DFT results

According to PBE+D3(BJ), Bi3Te2S (P-3m1, No. 164) has a lattice constant a of 4.320 Å, a lattice constant c of 23.20 Å, a density of 8.098 g/cm³, a mean distance to the nearest neighbour of 2.993 Å, a shortest distance from Bi to its first shell of neighbours of 2.782 Å and a longest distance from Bi to its first shell of neighbours of 3.215 Å. In the lab, it shows a = 4.316, c = 23.43 Å (X-ray diffraction) and a density of 8.13 g/cm³ (sulphotsumoite, calculated from cell, X-ray).

At the GGA-PBE level, Ni3Co3Mn2 (P-4m2, No. 115) (+2% uniaxial strain along [001]) shows a lattice constant a of 3.542 Å, a lattice constant c of 7.124 Å, a density of 8.600 g/cm³, a mean distance to the nearest neighbour of 2.497 Å, a shortest distance from Ni to its first shell of neighbours of 2.504 Å and a longest distance from Ni to its first shell of neighbours of 2.533 Å.

At the GGA-PBEsol level, BaSr2Ti3O9 (P-3m1) (+0.75% biaxial strain in the (0001) plane) shows a lattice constant a of 5.590 Å, a lattice constant c of 6.759 Å, a density of 5.449 g/cm³, a mean distance to the nearest neighbour of 2.125 Å, a shortest distance from O to its first shell of neighbours of 1.965 Å and a longest distance from O to its first shell of neighbours of 1.973 Å.

According to GGA-PBEsol, NiCoHfSi2 (I-4m2, No. 119) (+2.4% biaxial strain in the (001) plane) has a lattice constant a of 3.779 Å, a lattice constant c of 9.438 Å, a density of 8.679 g/cm³, a mean distance to the nearest neighbour of 2.377 Å, a shortest distance from Co to its first shell of neighbours of 2.244 Å and a longest distance from Co to its first shell of neighbours of 2.244 Å.

According to r2SCAN+D3(BJ), Sn7ZnO8 (Pmm2) has a lattice constant a of 3.814 Å, a lattice constant b of 7.562 Å, a lattice constant c of 9.521 Å, a density of 6.194 g/cm³, a mean distance to the nearest neighbour of 2.158 Å and a shortest distance from O to its first shell of neighbours of 1.994 Å.

According to GGA-PBE, KLiTa2O6 (R3) has a lattice constant a of 5.634 Å, a lattice constant c of 14.09 Å, a density of 6.481 g/cm³, a mean distance to the nearest neighbour of 2.024 Å, a shortest distance from K to its first shell of neighbours of 2.759 Å and a longest distance from K to its first shell of neighbours of 2.956 Å.

According to GGA-PBEsol, TaVO4 (I41md, No. 109) has a lattice constant a of 6.627 Å, a lattice constant c of 5.941 Å, a density of 7.534 g/cm³, a mean distance to the nearest neighbour of 1.970 Å, a shortest distance from V to its first shell of neighbours of 1.958 Å and a longest distance from V to its first shell of neighbours of 2.010 Å.

According to GGA-PBEsol, Sn2ScAuO6 (Pmm2, No. 25) (at 7.5 GPa) has a lattice constant a of 3.887 Å, a lattice constant b of 7.991 Å, a lattice constant c of 3.984 Å, a density of 7.721 g/cm³, a mean distance to the nearest neighbour of 2.030 Å and a shortest distance from Au to its first shell of neighbours of 2.264 Å.

At the GGA-PBE level, ordered Sc0.5Ga0.5N (P3m1, No. 156) (-2% biaxial strain in the (11-20) plane) shows a lattice constant a of 3.357 Å, a lattice constant c of 5.207 Å, a density of 4.574 g/cm³, a mean distance to the nearest neighbour of 1.988 Å, a shortest distance from N to its first shell of neighbours of 1.953 Å and a longest distance from N to its first shell of neighbours of 2.138 Å.

According to r²SCAN, NaInTe2 (I4/mcm) (at 1 GPa) has a lattice constant a of 8.247 Å, a lattice constant c of 7.182 Å, a density of 5.344 g/cm³, a mean distance to the nearest neighbour of 2.988 Å, a shortest distance from Na to its first shell of neighbours of 3.505 Å and a longest distance from Na to its first shell of neighbours of 3.591 Å. Experimentally, NaInTe2 (I4/mcm) at ambient pressure has a = 8.33 Å.

According to GGA-PBE, Au4Zn (R-3m) (+2.4% biaxial strain in the (0001) plane) has a lattice constant a of 2.999 Å, a lattice constant c of 33.87 Å, a density of 16.11 g/cm³, a mean distance to the nearest neighbour of 2.793 Å, a shortest distance from Zn to its first shell of neighbours of 2.709 Å and a longest distance from Zn to its first shell of neighbours of 2.999 Å.

At the GGA-PBEsol level, spinel iron(II) orthogermanate shows a lattice constant a of 8.344 Å, a density of 5.678 g/cm³ and a mean distance to the nearest neighbour of 1.876 Å. Experimentally, it has a = 8.411 Å (spinel, normal spinel) and a density of 5.55 g/cm³ (spinel).